r2SCAN predicts that Ag2AcScSe4 in No. 10 has a volume per atom of 25.3 A^3/atom.
HSE06 gives tetra-auricupride (AuCu) (uniaxial strain ε = -1.6% along [001]) a volume per atom of 14.8 A^3/atom. Experiment gives unstrained AuCu (P4/mmm) a volume of 14.39 Å³/atom (diffraction).
HISS gives Ti4Ru in No. 166 a volume per atom of 15.8 A^3/atom.
LDA gives Hf2Si in I4/mcm (+1.2% biaxial strain in the (001) plane) a volume per atom of 18.1 A^3/atom.
PBEsol gives ScZrRuAu in P4mm a volume per atom of 17.8 A^3/atom.
r2SCAN+rVV10 gives Co3NiSi8 in Pm-3m (+1.5% biaxial strain in the (110) plane) a volume per atom of 12.7 A^3/atom.
PET-OMat-S+D3(BJ) (machine-learned potential) predicts that Ga2Al5P7 in No. 160 has a volume per atom of 20.2 A^3/atom.
r2SCAN gives Ge3S2Te in No. 164 a volume per atom of 21.8 A^3/atom.
HSE06 gives VRuCoSi3 in R3m (+1% biaxial strain in the (0001) plane) a volume per atom of 14.0 A^3/atom.
LDA predicts that NiB4 in No. 166 (+2% biaxial strain parallel to (0001)) has a volume per atom of 7.3 A^3/atom.
vdW-DF-cx gives Ga4SnAs2Se in No. 121 a volume per atom of 24.8 A^3/atom.
r2SCAN predicts that ordered Cs2Se0.5Te0.5 in No. 166 has a volume per atom of 55.1 A^3/atom.
r2SCAN predicts that Mg4PdTl in I422 has a volume per atom of 21.1 A^3/atom.
HSE06 gives ordered MgTe0.25Se0.75 in No. 221 (-2% biaxial strain parallel to (111)) a volume per atom of 21.3 A^3/atom.
HSE06 predicts that NaAgZnS2 in P3m1 has a volume per atom of 20.5 A^3/atom.
HSE06 predicts that Na2Al2SeS3 in No. 1 has a volume per atom of 23.9 A^3/atom.
r2SCAN gives Mg2B in No. 166 a volume per atom of 15.8 A^3/atom.
r2SCAN predicts that SrSbN in No. 11 has a volume per atom of 24.1 A^3/atom.
HSE06 predicts that LaTeSe2O in No. 129 has a volume per atom of 23.7 A^3/atom.
HSEsol predicts that In5NP2As2 in No. 160 (under an applied pressure of 4 GPa) has a volume per atom of 22.8 A^3/atom.
PBEsol predicts that GaB2P3 in No. 156 (under an applied pressure of 4 GPa) has a volume per atom of 13.7 A^3/atom.
SOGGA11 gives Ga2AlNAs2 in No. 8 a volume per atom of 18.2 A^3/atom.
LDA predicts that ZnInAlS4 in I-4 has a volume per atom of 21.3 A^3/atom.
CHGNet 0.3.0 (machine-learned potential) predicts that PtCoO2 in No. 166 has a volume per atom of 10.7 A^3/atom.